Computed values

BaMnGe$_3$O$_9$ in P$\bar{6}$c2 / PBE+U / cell length a 6.845 angstrom / unit-cell edge length c 10.16 angstrom
V2W2CN3 in Pmm2 / r2SCAN / mean density of states in a window of roughly ±0.2 eV centred on E$_F$ 0.276 states/eV per atom
zinc blende BP / PBEsol / ε$_s$ 9.4 [observed: static permittivity 11 (zincblende, 300 K)]
ScInO$_3$ in R32 / optB86b-vdW / electron effective mass 0.36 m_0
TaSi$_4$C$_5$ in P3m1 / PET-OMat-S (machine-learned potential) / G$_{Hill}$ 117.1 GPa / Hill-averaged Young's modulus 293.9 GPa / elastic modulus C$_{11}$ 404.1 GPa / elastic modulus C$_{12}$ 84.65 GPa / elastic modulus C$_{13}$ 96.11 GPa / elastic modulus C$_{33}$ 436.6 GPa
rock-salt LaS in Fm-3m / PBEsol / V/N 24.5 Å³ per atom [observed: volume 25.08 Å³/atom (diffraction)]
BaCo$_2$SbAsO$_8$ in R3 / PBE / maximum local spin moment 2.562 Bohr magnetons
Sr$_3$Pt$_2$S$_7$ in C2/m, under 1 GPa pressure / rev-vdW-DF2 (remark: doubtful) / mean density of states in a window of roughly ±0.4 eV centred on E$_F$ 0.465 states/eV per atom
ordered Zr$_{0.25}$Hf$_{0.75}$O$_2$ in C222 / PBEsol / V/N 13.9 Å³ per atom
LaZn$_2$ in P6/mmm, under 2 GPa pressure / PBEsol / cell length a 4.580 angstrom / unit-cell edge length c 3.431 angstrom / mass per unit volume 7.186 g cm⁻³ / nearest-neighbor distance averaged over all atoms 2.813 angstrom / distance from zinc to the closest atom in its first coordination shell 2.644 angstrom / largest Zn–ligand distance in the first coordination shell 2.644 angstrom
ordered NiGe$_{0.25}$Si$_{0.75}$ in Amm2 / WC / mean density of states in a window of roughly ±0.2 eV centred on E$_F$ 0.298 states/eV per atom
Janus SnSSe, biaxially strained by +0.5% in the (0001) plane / PBE+D3(BJ) / cell length a 3.772 angstrom / unit-cell edge length c 5.879 angstrom / mass per unit volume 5.265 g cm⁻³ / nearest-neighbor distance averaged over all atoms 2.649 angstrom / distance from tin to the closest atom in its first coordination shell 2.620 angstrom / largest Sn–ligand distance in the first coordination shell 2.705 angstrom
ordered Sn$_{0.25}$Ge$_{0.375}$Si$_{0.375}$ in Pm, biaxially strained by +1.2% in the (001) plane / r2SCAN / cell length a 7.200 angstrom / length of lattice vector b 4.155 angstrom / unit-cell edge length c 7.112 angstrom / mass per unit volume 4.472 g cm⁻³ / nearest-neighbor distance averaged over all atoms 2.461 angstrom / distance from tin to the closest atom in its first coordination shell 2.557 angstrom
LiAgPtSn in F$\bar{4}$3m / PBEsol / elastic modulus C$_{44}$ 59.80 GPa / Poisson's ratio (Voigt–Reuss–Hill average) 0.419
MnSiCO in Cm, -1.5% biaxial strain in the (001) plane / MACE-MPA-0 (machine-learned potential) / E$_{strained}$ − E$_{unstrained}$ 4.908 meV/atom / mean in-plane normal stress in the tension-positive convention -4.537 GPa
ordered Ge$_{0.25}$Sn$_{0.75}$O$_2$ in C2/m / rigid-ion Morse (force field) / V/N 11.3 Å³ per atom